DFT results

triclinic Zn₃As₂O₈ (space group P1̄) by r2SCAN meta-GGA → orientationally averaged effective hole mass (harmonic average) 1.694 m_e
ZnCd3SeTe3 (space group Pmm2) by MS-PBEl → orientationally averaged effective hole mass (harmonic average) 0.181 m_e
tetragonal ZnP₂ (space group I4₁22) by DFT (PBEsol) → orientationally averaged effective hole mass (harmonic average) 0.246 m_e, Hill shear modulus 41.61 GPa, Young's modulus (Voigt–Reuss–Hill average) 103.5 GPa, elastic stiffness c11 89.62 GPa, elastic stiffness c12 58.89 GPa; vs experiment: ZnP2 (P21/c): hole mass 4.27 m_e (along a, exciton reflectivity and transmission spectra); ZnP2 (P43212): shear modulus 39.3 GPa (by ultrasound, on a single crystal)
orthorhombic AuC₂N₃ (space group Cmcm) by MS1 (remark: doubtful) → orientationally averaged effective hole mass (harmonic average) 0.621 m_e
Ba2Al2O5 (space group I-42m) by HLE16 (remark: doubtful) → orientationally averaged effective hole mass (harmonic average) 3.150 m_e
La3YTe4F4 (space group P2/m) by DFT (PBEsol) → orientationally averaged effective hole mass (harmonic average) 0.450 m_e, Hill shear modulus 12.76 GPa, Young's modulus (Voigt–Reuss–Hill average) 35.48 GPa, highest Γ-point phonon frequency of the simulation cell 403.6 cm-1, Voigt-Reuss-Hill Poisson ratio ν_VRH 0.390, longitudinal sound velocity vl (polycrystalline) 3.523 km s⁻¹
monoclinic VAlO₄ (space group C2/m) by r2SCAN meta-GGA (remark: doubtful) → orientationally averaged effective hole mass (harmonic average) 3.290 m_e
rhombohedral Mg₃RbCs₂H₉ (space group R3̄m) by N12 → orientationally averaged effective hole mass (harmonic average) 1.085 m_e
orthorhombic CuInSrS₃ (space group Cmcm) by DFT (PBEsol) (remark: doubtful) → orientationally averaged effective hole mass (harmonic average) 0.749 m_e
monoclinic AgLaCaS₃ (space group P2₁/m) by DFT-LDA → orientationally averaged effective hole mass (harmonic average) 0.789 m_e
triclinic ZrNa₂Li₂S₃Se (space group P1) by r2SCAN meta-GGA (remark: doubtful) → orientationally averaged effective hole mass (harmonic average) 2.370 m_e
tetragonal MgGeN₂ (space group I4̄2d) by revTPSS → orientationally averaged effective hole mass (harmonic average) 0.527 m_e
K2MgGeTe4 (space group I-42m) by r2SCAN meta-GGA (remark: doubtful) → orientationally averaged effective hole mass (harmonic average) 0.650 m_e
monoclinic P₈Se₃S (space group Cm) by vdW-DF3-opt2 (remark: doubtful: the gap is so narrow that the bands may be inverted) → orientationally averaged effective hole mass (harmonic average) 0.311 m_e
NaKZnS2 (space group P3m1) by BEEF-vdW → orientationally averaged effective hole mass (harmonic average) 2.206 m_e
orthorhombic HgMg₃Se₄ (space group Cmmm) by mBJ (remark: doubtful) → orientationally averaged effective hole mass (harmonic average) 0.469 m_e